Calculated properties

Formula, Symmetry, Case, experiment, Theory, Calculated band gap [eV]
AlRbSiO4, P63, uniaxial strain ε = -1.5% along [11-20], -, HSE06@PBE, 6.28
ordered Mg0.5Zn0.5O, Pm, "biaxially strained by +2% in the (010) plane, cell otherwise fixed", Mg0.5Zn0.5O (alloy): band gap 4.5 eV (film), HSE06@PBE, 3.37
Pd3Au3Sn2, P-6m2, -, -, DFT (PBEsol), 0.00
Al2B2N3Sb, Amm2, P = 8 GPa, -, revPBE, 0.00
matlockite-type BaFCl, P4/nmm, -, -, HSE06@PBE, 6.87
Pb2SnSeTe2, P3m1, -, -, HSE06 hybrid DFT, 0.69
MoSe2, -, "sheet, +3% biaxial strain in its plane", -, DFT (PBEsol), 1.28
Al2PbS4, Cccm, -2% isotropic strain within the (001) plane, -, DFT-LDA, 2.39
wurtzite CdTe, P63mc, -, "CdTe (P63mc): band gap 1.47 eV (film, UV-Vis absorption)", r2SCAN meta-GGA, 1.19
Hg2Cd4SeS5, P3m1, -, -, revPBE+D3(BJ), 0.35
Ge2Sn, Imm2, -, -, DFT-LDA, 0.00
AlB3N4, P-6m2, P = 1 GPa, -, GW (G₀W₀@PBE), 3.97
TiO2, Pnma, -, TiO2 (phase not stated): band gap 3.2 eV (pure), HSEsol, 4.68
PbSrTi2O6, P4/mmm, at 10 GPa, Pb0.5Sr0.5TiO3 (alloy): optical gap 3.55 eV (film), HSE06 hybrid DFT, 2.62
ordered Ge0.5Si0.5O2, C2221, -, -, HSE06@PBE, 6.14
CoCuC2, Amm2, -, -, DFT (PBE), 0.00
TeF4, P212121, +1.5% [001]/[010] shear strain, -, HSE06@PBE, 5.17
TeGeO4, Cmmm, at the lattice parameters of TeSiO4, -, r2SCAN meta-GGA, 0.36
GeSb2S4, -, "free-standing 2D crystal, isotropic in-plane strain of -0.5%", -, optB88-vdW, 0.24
NaZnHBr2, Pmmm, at 15 GPa, -, HSE06@PBE, 2.38
M'-type TaYO4, -, -3% isotropic strain within the (100) plane, "unstrained TaYO4 (P2/c): band gap 5.1 eV (powder, absorption edge and luminescence excitation)", HSE06@PBE, 5.84
Ga4TeSeS2, P3m1, -2% isotropic strain within the (0001) plane, -, PBEsol+D3(BJ), 0.21
YLaO3, P3m1, -, -, WC, 3.99
Ge3Ga2Te6, R3m, +2% isotropic strain within the (0001) plane, -, r2SCAN meta-GGA, 0.00